{"compound": "Ba3Al2GeSi", "space_group": "C2/m", "method": "optPBE-vdW", "calculated VBM–CBM gap [eV]": 0.0}
{"compound": "rock-salt yttrium nitride", "method": "WC", "atomic volume [Å3/atom]": 14, "experimental value": "volume 14.65 Å³/atom (diffraction)"}
{"compound": "rhombohedral Ba2BiTaO6", "method": "DFT-HSE06", "atomic volume [Å3/atom]": 16}
{"compound": "cubic potassium manganese chloride", "system": "at 1 GPa", "method": "DFT-HSE06", "electron effective mass [m0]": 0.34}
{"compound": "ordered MgS0.25Te0.75", "space_group": "P3m1", "method": "GAM", "heat of formation [eV atom⁻¹]": -0.5}
{"compound": "tantalum niobium indium boride TaNbInB", "space_group": "P-3m1", "system": "in the TaNbInC lattice", "method": "DFT-r2SCAN", "DOS within ~0.2 eV of EF [states/eV per atom]": 0.218, "shear modulus (VRH average) [GPa]": 113.3, "modulus of elasticity (Hill average) [GPa]": 284.7, "stiffness matrix element C11 [GPa]": 337.5, "stiffness matrix element C12 [GPa]": 129.8, "stiffness matrix element C13 [GPa]": 124.1}
{"compound": "BaPbAg2Te2F2", "space_group": "P4mm", "method": "PET-MAD-S 1.6 (machine-learned potential)", "remark": "without LO-TO splitting", "top zone-centre optical mode [cm^-1]": 246}
{"compound": "Mg2AgGaTe3Se", "space_group": "Cm", "method": "DFT (LDA)", "remark": "doubtful: it includes the strain energy of another functional's geometry", "heat of formation [eV atom⁻¹]": -0.6}
{"compound": "ordered In0.5Al0.5S0.25Te0.75", "space_group": "P3m1", "method": "rev-vdW-DF2", "hole effective mass mh* harmonically averaged over directions [m0]": 0.174}
{"compound": "Co2Ni2Cu", "space_group": "R3m", "method": "MACE-MPA-0 (machine-learned potential)", "atomic volume [Å3/atom]": 11}
{"compound": "ordered Zn0.5Cd0.5Se2", "space_group": "P2_1/c", "system": "shear strain of +2.25% between the [001] and [010] directions", "method": "CAM-B3LYP", "calculated VBM–CBM gap [eV]": 4.4}
{"compound": "Mg3ZnS3Te", "space_group": "Pm", "method": "TASK", "median optical transition energy [eV]": 8.157}
{"compound": "Al7P2As3Bi2", "space_group": "R3m", "system": "(0001) in-plane biaxial strain of +1.6%, no out-of-plane cell relaxation", "method": "DFT-HSE06", "calculated VBM–CBM gap [eV]": 0.3}
{"compound": "strontium tantalum zirconium oxide Sr3Ta2ZrO9", "space_group": "P-3m1", "method": "DFT-HSE06", "DOS within ~0.4 eV of EF [states/eV per atom]": 0.185, "shear modulus (VRH average) [GPa]": 82.83, "modulus of elasticity (Hill average) [GPa]": 216.8, "stiffness matrix element C11 [GPa]": 293.2, "stiffness matrix element C12 [GPa]": 125.2, "stiffness matrix element C13 [GPa]": 149.9}
{"compound": "Sc2SSeTe", "space_group": "Pm", "method": "PET-OMat-S+D3(BJ) (machine-learned potential)", "remark": "without LO-TO splitting", "top zone-centre optical mode [cm^-1]": 332}
{"compound": "HfTiRhCu3", "space_group": "P4mm", "system": "on the lattice of HfTiRhAu3", "method": "DFT-PBEsol", "calculated VBM–CBM gap [eV]": 0.0}
{"compound": "dicalcium cuprate", "space_group": "Immm", "method": "MS1", "DOS within ~0.2 eV of EF [states/eV per atom]": 0.114}
{"compound": "CuAlSTe", "space_group": "P1", "method": "MS0", "remark": "doubtful: it includes the strain energy of another functional's geometry", "heat of formation [eV atom⁻¹]": -0.5}
{"compound": "UNBr", "space_group": "P4/nmm", "method": "rVV10", "shear modulus (VRH average) [GPa]": 27.07, "modulus of elasticity (Hill average) [GPa]": 67.70, "stiffness matrix element C11 [GPa]": 150.9, "stiffness matrix element C12 [GPa]": 49.58, "stiffness matrix element C13 [GPa]": 24.30, "stiffness matrix element C33 [GPa]": 32.20}
{"compound": "CaMgC2N4", "space_group": "R-3m", "method": "WC", "heat of formation [eV atom⁻¹]": -0.8}
{"compound": "PbZn7O8", "space_group": "P3m1", "system": "+4.5% biaxial strain in the (0001) plane", "method": "DFT-r2SCAN", "calculated direct band gap [eV]": 2.272}
{"compound": "AuPdCo6In4 intermetallic", "space_group": "P3m1", "method": "DFT-r2SCAN", "magnetic moment [μB/atom]": 0.8}
{"compound": "FeCo2Rh intermetallic", "space_group": "I-4m2", "method": "DFT-PBEsol", "atomic volume [Å3/atom]": 11}
{"compound": "Au5Cd intermetallic", "space_group": "P-62m", "method": "DFT-r2SCAN", "atomic volume [Å3/atom]": 18}